Computed values

With DFT (r2SCAN), we obtain for SrPt3In2 (No. 191) a wavenumber of the lowest-lying optical phonon at the Brillouin zone centre (negative if imaginary) of -50.10 cm⁻¹.
Calculations on Sc2InYN4 (No. 10) with DFT (r2SCAN) yield a wavenumber of the lowest-lying optical phonon at the Brillouin zone centre (negative if imaginary) of 117.2 cm⁻¹, a mean phonon thermal conductivity κ_ph at a temperature of 300 K of 9.751 W/mK and an average lattice thermal conductivity of the isotopically pure crystal at 300 K of 9.755 W/mK.
Measurements on InP (F-43m) find a volume of 25.03 Å³/atom (diffraction). Calculations on cubic indium phosphide (No. 216) with Vashishta (force field) yield a cell volume per atom of 25.3 Å³ per atom.
Calculations on K2CuIrH6 (No. 164) (+1% biaxial strain in the (0001) plane) with PBEsol+SOC yield a wavenumber of the lowest-lying optical phonon at the Brillouin zone centre (negative if imaginary) of -44.41 cm⁻¹.
With DFT (r2SCAN), we obtain for SnSi4O9 (No. 5) a ⟨ε_∞⟩ of 3.308 and a direction-averaged n(0) of 1.819.
With DFT (LDA), we obtain for Cd4SeTe3 (No. 65) a cell volume per atom of 24.8 Å³ per atom.
Calculations on TiPtNi2 (No. 63) with SevenNet-0 (machine-learned potential) yield a bulk modulus of 202 GPa.
Calculations on HfNb2C2 (No. 166) with LAK (remark: doubtful: it includes the strain energy of another functional's geometry) yield a heat of formation of -0.80 eV per atom.
In experiments on unstrained CaSO4 (Cmcm), the volume is 12.72 Å³/atom (diffraction). With DFT (PBEsol), we obtain for anhydrite (calcium sulfate) (No. 63) (-0.8% uniaxial strain along [100]) a cell volume per atom of 12.6 Å³ per atom.
With DFT (r2SCAN), we obtain for BaAg2HfS4 (No. 23) an isotropic aggregate V_S of 1.586 km s⁻¹ and a Debye temperature Θ_D from the average sound velocity of 180.7 K.
With mBEEF, we obtain for Er2SbSe (No. 166) a heat of formation of -1.59 eV per atom.
With hybrid DFT (HSE06), we obtain for CsRbZnTe (F-43m) a calculated bandgap energy of 2.38 eV.
With hybrid DFT (HSE06), we obtain for Ti2TaNbGe2 (No. 115) a heat of formation of -0.55 eV per atom.
Experimentally, AlP (F-43m) at ambient pressure has a band gap of 2.43 eV. With GLLB-SC, we obtain for wurtzite AlP (P63mc) (at 6 GPa) a calculated bandgap energy of 3.19 eV.
Calculations on In3GaSeS3 (No. 6) with hybrid DFT (HSE06) yield a wavenumber of the lowest-lying optical phonon at the Brillouin zone centre (negative if imaginary) of 44.39 cm⁻¹.
Calculations on LiBaSrCuO4 (No. 47) with HSEsol yield a longitudinal acoustic velocity (polycrystalline average) of 5.482 km s⁻¹, an isotropic aggregate V_S of 2.917 km s⁻¹ and a Debye temperature Θ_D from the average sound velocity of 405.7 K.
Calculations on Mg2SiTe2Se2 (No. 42) with hybrid DFT (HSE06) yield a calculated bandgap energy of 2.91 eV.
Experimentally, BaZrO3 (Pm-3m) has a volume of 14.73 Å³/atom (diffraction). With DFT (PBEsol), we obtain for barium zirconate (No. 194) a cell volume per atom of 15.2 Å³ per atom.
With hybrid DFT (HSE06), we obtain for Sn2AsS (R-3m) an average DOS within approximately ±0.2 eV of the Fermi level of 0.431 states/eV per atom and a mean Fermi velocity ⟨v_F⟩ of 7.284 10⁵ m/s.
In experiments on MgTiO3 (R-3), the band gap is 3.7 eV (298 K). Calculations on LiNbO3-type magnesium titanate with r2SCANh yield a calculated E_g (direct) of 4.974 eV.
With r2SCAN+D3(BJ)-ATM, we obtain for Rb2TlInO4 (No. 10) a static ε_r of 11.7.
With PBE0+SOC, we obtain for Na2TiSe3 (Imm2) (on the lattice of Ag2TiSe3) a calculated bandgap energy of 3.15 eV.
Calculations on KCaI2Br (No. 63) with hybrid DFT (HSE06) yield a volumetric mass density of 3.557 g/cm^3, a mean nearest-neighbour distance of 3.104 Å, a lattice constant a of 4.591 Å, a lattice constant b of 15.32 Å, a cell parameter along the c axis of 10.96 Å and a mean interatomic distance between bromine and its 2 nearest neighbouring atoms of 2.925 Å.
Measurements on unstrained Bi2Se3 (tetradymite, R-3m) find a band gap of 0.27 eV (298 K). With DFT (r2SCAN), we obtain for α-bismuth selenide (-3% uniaxial strain along [0001]) a calculated E_g (direct) of 0.444 eV.
With B1WC, we obtain for Ge2BiGaTe5 (No. 8) a calculated bandgap energy of 0.98 eV.
With DFT (PBEsol), we obtain for Rh5Cu (No. 123) (at 8 GPa) (remark: without LO-TO splitting) an ω_max(Γ) of 275 cm⁻¹.
Calculations on PbBrI (No. 11) with DD-RSH-CAM yield a calculated bandgap energy of 3.77 eV.
Calculations on NbCoGe (P4/nmm) with r2SCAN+rVV10 yield a cell volume per atom of 14.0 Å³ per atom.
Calculations on Ag2PSe4 (No. 121) with SevenNet-l3i5 (machine-learned potential) (remark: doubtful: it relaxed to a cell whose proportions differ from the given one's by over 8%; without LO-TO splitting) yield an ω_max(Γ) of 372 cm⁻¹.
Calculations on BeAg2IBr3 (No. 8) with PET-OMAD-S (machine-learned potential) yield a heat of formation of -0.65 eV per atom.
With DFT (r2SCAN), we obtain for niobium ditelluride (No. 160) an average DOS within approximately ±0.2 eV of the Fermi level of 0.927 states/eV per atom and a mean Fermi velocity ⟨v_F⟩ of 2.609 10⁵ m/s.
With PET-OMat-S+D3(BJ) (machine-learned potential), we obtain for GaPSe4 (No. 112) (at 1 GPa) (remark: without LO-TO splitting) an ω_max(Γ) of 426 cm⁻¹.